DFT results

We ran PBEsol on AgIn4AlSe8 (P-42m) and found that its calculated E$_{gap}$ is 0.37 eV. We ran HSE06 on GeC (germanium carbide) (R3m) (constrained to the SiC lattice) and found that its calculated E$_{gap}$ is 2.82 eV. When ZnGa$_2$GeN$_4$ (Pm) (constrained to the ZnAl$_2$GeN$_4$ lattice) is calculated with HSE06, the calculated E$_{gap}$ is 2.56 eV. Measurements on unstrained ZnGa2GeN4 (alloy, P63mc) find a band gap of 3.02 eV. We ran LDA on IrBiS (P213) and found that its calculated E$_{gap}$ is 0.74 eV. We ran N12 on ordered Sc$_{1.5}$In$_{0.5}$YN$_3$ (Pmmm) and found that its calculated E$_{gap}$ is 0.39 eV. We ran r²SCAN on CsHgInBr$_6$ (P312) (constrained to the CsHgInCl$_6$ lattice) and found that its calculated E$_{gap}$ is 3.02 eV. We ran LDA on MoCu4 (I4/mmm) and found that its calculated E$_{gap}$ is 0.00 eV. We ran DSH on CdIn2SiN4 (I-42m) (at 15 GPa) and found that its calculated E$_{gap}$ is 2.22 eV.